{"compound": "orthorhombic WMoSi4", "space_group": "Pmmn", "method": "DFT-PBE", "mean atomic volume [Å^3/atom]": 13.6}
{"compound": "β-NaS", "space_group": "P63/mmc", "system": "(11-20) surface, 11.2 Å film", "method": "DFT (r2SCAN)", "E_vac − E_VBM [eV]": 4.31}
{"compound": "AlGaN2", "space_group": "P3m1", "system": "neutral H interstitial, 36-atom cell, from the pure elements", "method": "PBE+D3(BJ)", "remark": "doubtful: it includes the strain energy of another functional's geometry", "defect formation enthalpy ΔH_f [eV]": 3.29}
{"compound": "InGaSb2", "space_group": "P3m1", "system": "neutral Sb vacancy (site 1 of 6), 36-atom cell", "method": "DFT (LDA)", "remark": "doubtful", "total magnetization of the cell [μB]": 0.017, "largest atomic spin magnetic moment [μB]": 0.001}
{"compound": "GeSnO4", "space_group": "P21/c", "system": "(001) surface, 5.1 Å film", "method": "DFT-PBE", "electron affinity [eV]": 6.21}
{"compound": "hexagonal CaPd5", "space_group": "P6/mmm", "system": "Sr replacing Ca, under +1.6% of biaxial strain in the (0001) plane, 1 in 6", "method": "DFT (r2SCAN)", "remark": "doubtful: it includes the strain energy of another functional's geometry", "substitution energy [eV]": -0.10}
{"compound": "Cd4S3Te", "space_group": "P3m1", "system": "Cl substituting for S (site 2 of 3), 1 in 12", "method": "DFT-PBEsol", "cell parameter a [Å]": 4.272, "lattice constant c [Å]": 13.92, "⟨d⟩ from the doped site to its 4 NNs [Å]": 2.768, "volume change per atom [%]": 2.010}
{"compound": "monoclinic AlInGa2Sb4", "space_group": "Cm", "method": "DFT-PBEsol", "ρ_calc [g/cc]": 5.275, "⟨d_NN⟩ [Å]": 2.671, "cell parameter a [Å]": 14.47, "b-axis lattice constant [Å]": 8.766, "lattice constant c [Å]": 10.51, "conventional-cell β [degrees]": 133.5}
{"compound": "Al2O3", "system": "(0001) film, about 11 Å thick", "method": "DFT-PBEsol", "electron affinity [eV]": 1.76}
{"compound": "monoclinic GaAl3As4", "space_group": "Pm", "system": "neutral O interstitial defect, 32-atom cell", "method": "DFT-PBE", "theoretical maximum bandgap in the neighbourhood of the Fermi energy [eV]": 1.115, "theoretical energy separation between the highest filled and lowest empty states [eV]": 1.115, "measured": "undoped Ga0.25Al0.75As (alloy, F-43m): band gap 2.0 eV (300 K, indirect, Schottky barrier photoresponse)"}
{"compound": "pyrochlore yttrium ruthenate", "method": "DFT (r2SCAN)", "density of states within about 0.4 eV of the Fermi energy [states/eV per atom]": 0.233, "spin polarization near E_F [%]": -98.28, "largest atomic spin magnetic moment [μB]": 1.219, "measured": "ordered moment 1.36 μB (cubic pyrochlore, for Ru, neutron powder diffraction)"}
{"compound": "orthorhombic YAl3N4", "space_group": "Pmmm", "method": "PET-OMat-S (machine-learned potential)", "heat of formation [eV atom⁻¹]": -1.14}
{"compound": "CrSiTe3", "system": "sheet", "method": "DFT-PBE", "E_vac − E_VBM [eV]": 4.99}
{"compound": "fergusonite YNbO4", "space_group": "C2/c", "method": "DFT-PBEsol", "theoretical E_gap [eV]": 3.57, "measured": "optical gap 4.4 eV (at an unstated temperature, from Tauc plots of transmittance, on a single crystal)"}
{"compound": "tetragonal BaTe3 (barium tritelluride)", "space_group": "P-42_1m", "system": "(100) facet, 7.9 Å film", "method": "DFT-PBEsol", "E_vac − E_VBM [eV]": 5.21}
{"compound": "orthorhombic InGaAlP3(010) slab", "space_group": "Imm2", "system": "4.0 Å film", "method": "DFT (r2SCAN)", "E_vac − E_VBM [eV]": 5.74}
{"compound": "orthorhombic Ti2N2O(010) slab", "space_group": "Cmc2_1", "system": "12.1 Å film", "method": "MACE-MPA-0 (machine-learned potential)", "surface formation energy [J m⁻²]": 1.21}
{"compound": "NaNCO", "space_group": "R3m", "system": "(11-20) surface, 6.9 Å film", "method": "DFT (LDA)", "surface formation energy [J m⁻²]": 0.30}
{"compound": "monoclinic PdNiGeSi(001) slab", "space_group": "P2_1", "system": "11.1 Å film", "method": "DFT-PBEsol", "surface formation energy [J m⁻²]": 1.14}
{"compound": "purple plague (AuAl2)", "method": "PBE+D3(BJ)", "density of states within about 0.4 eV of the Fermi energy [states/eV per atom]": 0.296}
{"compound": "orthorhombic CrMnSb2", "space_group": "Pnnm", "system": "Fe replacing Mn, 1 in 8", "method": "DFT (r2SCAN)", "density of states within about 0.4 eV of the Fermi energy [states/eV per atom]": 0.389, "spin polarization near E_F [%]": 25.56, "total magnetization of the cell [μB]": 54.49, "largest atomic spin magnetic moment [μB]": 3.888}
{"compound": "trigonal Fe2NiAl3", "space_group": "P-3m1", "method": "DFT-PBEsol", "G_VRH [GPa]": 125.0, "VRH Young's modulus [GPa]": 307.1, "frequency of the highest optical mode at Γ in the computed cell [cm^-1]": 377.1, "direction-averaged ω_p [eV]": 4.045, "intraband plasma frequency ω_p (E ∥ ab) [eV]": 4.214, "free-carrier plasma energy in the c direction [eV]": 3.683}
{"compound": "trigonal Cu3ZnPd2", "space_group": "P-3m1", "method": "DFT-PBE", "density of states within about 0.4 eV of the Fermi energy [states/eV per atom]": 0.348}
{"compound": "rhombohedral ZrNCl (zirconium nitride chloride)", "space_group": "R-3m", "system": "nanosheet, 2 layers", "method": "PET-MAD-S 1.6+D3(BJ) (machine-learned potential)", "cleaving energy [J m⁻²]": 0.27}